At the r2SCAN meta-GGA level, the (0001) surface of K3P (P63/mmc) (5.1 Å film) shows an ionization potential of 2.00 eV.

At the DFT (PBEsol) level, the α-WO₃(100) surface (P4/ncc, no. 130) (7.9 Å thick) shows an ionization potential of 8.56 eV.

According to PBE+D3(BJ), the (110) surface of SnSSe (Imma) (10.6 Å film) has an ionization potential of 5.76 eV.

According to PBE0@PBE, a sheet of Sb2S3 (Pnma) (1 layer) has an ionization potential of 6.07 eV.

At the DFT (PBE) level, the orthorhombic BaI₂(010) surface (Pnma, no. 62) (10.9 Å thick) shows an ionization potential of 6.66 eV.

At the DFT (PBEsol) level, the Hg₂PBr(112̄0) surface (R3m, no. 160) (6.4 Å thick) shows an ionization potential of 5.67 eV.

At the r2SCAN meta-GGA level, a two-dimensional (2D) nanosheet of Ge₂SiH shows an ionization potential of 4.73 eV.

According to DFT (PBE), the In₂O₃(0001) surface (P3₁21, no. 152) (9.8 Å thick) has an ionization potential of 6.86 eV. Experiment gives In2O3 (Ia-3) an ionisation energy of 8.15 eV.

According to PW91, the cubic CdS(110) surface (F4̄3m, no. 216) (16.8 Å thick) has an ionization potential of 6.09 eV. In the lab, CdS (phase not stated) shows an ionisation energy of 6.7 eV (single crystal, (110) face, 1x1 surface).

According to WC, the Na3As-type Rb₃As(0001) surface (5.4 Å thick) has an ionization potential of 0.88 eV.

According to PBE0@PBE, the RbSO₂F(001) surface (P2₁/m, no. 11) (13.6 Å thick) has an ionization potential of 7.73 eV.

According to r2SCAN+rVV10, a (110) slab of InP (about 10 Å thick, with antimony in place of the outermost phosphorus) has an ionization potential of 4.45 eV.

At the HSEsol level, the (11-20) surface of Ga4P2AsSb (R3m) (10.2 Å film) shows an ionization potential of 5.25 eV.

At the HSE06 hybrid DFT level, a two-dimensional (2D) nanosheet of 2H-SnS₂ (1L) shows an ionization potential of 7.35 eV. In experiments on SnS2 (P-3m1), the ionisation energy is 6.54 eV.

According to HSE06@PBE, a two-dimensional (2D) nanosheet of W₂SSe₃ (C2/m, no. 12) (2-layer-thick film) has an ionization potential of 4.98 eV.

According to PBEsol+D3(BJ), the Al₂GaP₂As(010) surface (Imm2, no. 44) (5.9 Å thick) has an ionization potential of 5.27 eV.

At the HSE06@PBE level, the SnSiO₄(100) surface (Pmn2₁, no. 31) (4.4 Å thick) shows an ionization potential of 8.16 eV.

According to HSEsol, the chalcopyrite-type ZnSnSb₂(110) surface (4.4 Å thick) has an ionization potential of 5.20 eV.

According to PW91, a two-dimensional (2D) nanosheet of BiSbSe₃ has an ionization potential of 5.49 eV.

According to HSE06 hybrid DFT, the Cd₂ZnTe₃(112̄0) surface (P3m1, no. 156) (4.5 Å thick) has an ionization potential of 5.85 eV.

At the DFT (PBEsol) level, the (100) surface of Ga2AlP3 (I-4m2) (3.9 Å film) shows an ionization potential of 5.73 eV.

At the DFT (PBEsol) level, the (001) surface of Pb2P2S7 (C2) (7.3 Å film) shows an ionization potential of 5.86 eV.

According to DFT (PBE), the Ba₃Cd₂Sb₄(010) surface (C2/m, no. 12) (4.9 Å thick) has an ionization potential of 3.27 eV.

At the SCAN level, a two-dimensional (2D) nanosheet of Sn₂SeSO₈ (remark: doubtful) shows an ionization potential of 8.22 eV.

According to DFT-LDA, the (0001) surface of alpha-Ga2O3 (R-3c) (4.5 Å film) has an ionization potential of 6.49 eV.

At the DFT (PBEsol) level, the (10-10) surface of cinnabar CdTe (P3121) (17.0 Å film) shows an ionization potential of 4.64 eV. Experiment gives CdTe (F-43m) an ionisation energy of 5.8 eV.

At the HSE06 hybrid DFT level, the InGaAlSb₃(100) surface (Imm2, no. 44) (8.9 Å thick) shows an ionization potential of 4.97 eV.

According to DFT (PBEsol), the rock-salt RbF(001) surface (Fm3̄m, no. 225) (14.0 Å thick) has an ionization potential of 5.76 eV.

According to DFT (PBE), the beta-Si₃N₄(0001) surface (7.3 Å thick) has an ionization potential of 5.77 eV.

According to revPBE, the (110) surface of TiO2(B) (C2/m) (10.7 Å film) has an ionization potential of 7.09 eV. Experiment gives TiO2 (P42/mnm) an ionisation energy of 8.2 eV ((110) face).

At the PBE+D3(BJ) level, a two-dimensional (2D) nanosheet of InS (P6₃/mmc, no. 194) (4-layer-thick film) shows an ionization potential of 5.92 eV.

According to vdW-DF-cx, a two-dimensional (2D) nanosheet of brucite H₂MgO₂ (4-layer-thick film) has an ionization potential of 4.45 eV.